DFT results

LaMn6Ge6 (space group Cmmm) was studied in r2SCAN, where its net spin moment equals 0.0 Bohr magnetons per atom.
Within r²SCAN+DMFT at 600 K with J = 0.4 eV and a fixed double counting, Mn2Pd3 intermetallic (space group I4/mmm, No. 139) (j: 0.4, double counting: fixed, bands: r2scan, kelvin: 600) is found to have a relative change in resistivity for a tenfold reduction in the assumed scattering rate of 3 %, a DMFT power factor in the paramagnetic state at 600 K of 0.0 μW/(cm K²) and an electronic thermal conductivity κe in the paramagnetic state at 600 K from DMFT of 12.4 W m⁻¹ K⁻¹.
Sr2Al2O5 (space group Pbca) was studied in HSE06, where its theoretical E_gap equals 5.9 eV.
Within r2SCAN, the (110) surface of RaTi2O5 (space group Pnma) is found to have an E_surf of 0.8 J/m2.
Within r2SCAN, Ag2CdSiTeS3 (space group Cm) is found to have an enthalpy of formation of -0.5 eV atom⁻¹.
A (110)-oriented surface of Ag2CdGeS4 (space group I-4, No. 82) was studied in r²SCAN+rVV10, where its E_surf equals 0.6 J/m2.
the aluminum vanadium oxide Al4V2O9 (space group P-3c1, No. 165) was studied in HSE06, where its theoretical E_gap equals 2.6 eV.
Within r²SCAN+U, lithium nickel orthosilicate (Li2NiSiO4) (space group Pmn21, No. 31) is found to have a lowest zone-centre optical mode frequency of 122 cm^-1.
The (22-1) surface of LaMoO4 (space group P21/c) was studied in r2SCAN, where its E_surf equals 0.7 J/m2.
Ca3Ga3Al intermetallic (space group C2/m, No. 12) was studied in r²SCAN, with independent particles, where its 193 nm k value of the film equals 1.91 and its 193 nm refractive index (RI) of the film equals 1.04.
Within AMSET without the carriers' screening of phonons (r²SCAN's bands fitted to HSE06's, with spin-orbit coupling), WTeS (space group P-3m1, No. 164) is found to have an electron mobility at 900 K (AMSET) of 39 cm²/Vs, an AMSET power factor at 900 K and optimal electron doping of 72.5 μW/(cm K²), a S (AMSET, ne = 10¹⁹ cm⁻³, T = 900 K) of -442 uV/K, a maximum figure of merit zT under electron doping at 900 K using an assumed lattice thermal conductivity of 2.68, an electron drift mobility along the second-best axis at T = 900 K from AMSET of 45 cm²/Vs and an inverse electron lifetime due to polar phonons in the impurity-free crystal at 900 K of 22.7 per ps.
Within r²SCAN+rVV10, aluminium monotelluride (AlTe) (space group P63/mmc, No. 194) is found to have an average volume per atom of 31 Å3/atom.
Within r2SCAN, MgBe2 intermetallic (space group P6/mmm, No. 191) is found to have a Fermi velocity (RMS average) of 9.54 10⁵ m/s.
Within r2SCAN, a (011)-oriented surface of Ba3Ag3Cd8 intermetallic (space group Immm, No. 71) is found to have an E_surf of 0.6 J/m2.
Gd2Au3In5 intermetallic (space group Cmc21, No. 36) was studied in r2SCAN, where its bulk modulus equals 85 GPa.
huntite-type yttrium gallium borate was studied in r²SCAN+rVV10, where its enthalpy of formation equals -2.6 eV atom⁻¹.
Experimentally, Nd2O3 (P321) has a volume of 15.35 Å³/atom (diffraction). Within HSE06, neodymia (Nd2O3) (space group R-3c, No. 167) is found to have an average volume per atom of 17 Å3/atom.
zinc-blende InAs (space group F-43m) (temperature: 600) was studied in r²SCAN+rVV10, where its lattice thermal conductivity along [001] at 600 K obtained by solving the BTE with r2SCAN force constants equals 10.71 W m⁻¹ K⁻¹.
Within r²SCAN+rVV10, the tin selenide SnSe3 (space group P21/m, No. 11) is found to have an average volume per atom of 27 Å3/atom.
wurtzite-derived zinc antimony nitride was studied in r2SCAN, where its average volume per atom equals 13 Å3/atom.
the thallium yttrium selenide TlYSe2 (space group R-3m, No. 166) was studied in DD-r²SCANH with spin-orbit coupling, where its minimum direct energy gap less the fundamental gap with the dielectric-dependent hybrid DD-r²SCANH equals 0.89 eV.
Within r2SCAN, a (001)-oriented surface of Cu2MgGeSe4 (space group I-42m, No. 121) is found to have an E_surf of 0.3 J/m2.
Within r2SCAN, a (111)-oriented surface of Sc5Ag3 intermetallic (space group P4/mmm, No. 123) is found to have a vacuum work function of 3.3 eV.
Ca3Al2GeAs (space group Imm2, No. 44) was studied in a learned potential, harmonic, on a structure that the potential relaxed and DFT didn't, where its frequency of the softest zone-centre optic mode with a machine-learning interatomic potential (negative when imaginary) equals 70 cm^-1, its highest Γ-point phonon frequency without LO-TO splitting (machine-learning potential) equals 402 cm^-1, its minimum phonon frequency over cell-doubling q-points with a machine-learned interatomic potential (negative values denote imaginary frequencies) equals 43 cm^-1, its most negative phonon frequency (MLIP, 0 if no imaginary modes) equals 0 cm^-1, its highest phonon wavenumber calculated with a machine-learning force field equals 404 cm^-1 and its average phonon frequency from a machine-learning interatomic potential equals 173 cm^-1.
Within r²SCAN+rVV10, Fe2P-type Pd2Ge is found to have an enthalpy of formation of -0.5 eV atom⁻¹.
Within r2SCAN, the lanthanum palladium hydride La2Pd6H (space group Fm-3m, No. 225) is found to have an average volume per atom of 17 Å3/atom.
Within isotropic Eliashberg theory in r²SCAN, Ba3ZnIn intermetallic (space group Cmcm, No. 63) is found to have a Tc (iso. Eliashberg, r2SCAN, incl. any SOC correction) of 0.0 K.
Mo2TcSe3I (space group P-1, No. 2) was studied in r²SCAN+rVV10, where its enthalpy of formation equals -0.6 eV atom⁻¹.
Within r2SCAN, Mg2ZnAl3 intermetallic (space group P63/mmc, No. 194) (spin-orbit: if heavy) is found to have a ρph(300 K) along the best-conducting direction (r2SCAN, SOC-corrected where applicable) of 9.44 μΩ cm, a maximum-to-minimum directional resistivity ratio from r2SCAN with any spin-orbit coupling correction of 1.60, an electrical resistivity due to phonon scattering at 77 K in the Ziman approximation, using r2SCAN with any correction for spin-orbit interaction of 1.51 μΩ cm, a relative temperature coefficient of the electron-phonon resistivity, d(ln ρ)/dT, at 300 K of 0.375 % per K, a τ_Drude (300 K, r2SCAN, SOC-corrected where applicable) of 9.9 fs and a Drude plasma frequency from r2SCAN, SOC-corrected where applicable of 6.78 eV.
Within r2SCAN, a (081)-oriented surface of Cr4AlB6 MAB phase is found to have a vacuum work function of 4.9 eV.
Within isotropic Eliashberg theory in r²SCAN, ZrCu5 intermetallic (space group F-43m, No. 216) is found to have a Tc (isotropic Migdal–Eliashberg) of 0.8 K.
Cu2ZnSnTe3S (space group Cm, No. 8) was studied in r²SCAN+rVV10, where its D_calc equals 5.84 g/cm^3, its decomposition energy ΔEd (compound minus competing phases) equals 62 meV atom⁻¹, its cohesive energy Ec equals 3.31 eV atom⁻¹ and its D(EF) equals 0.01 per eV per atom.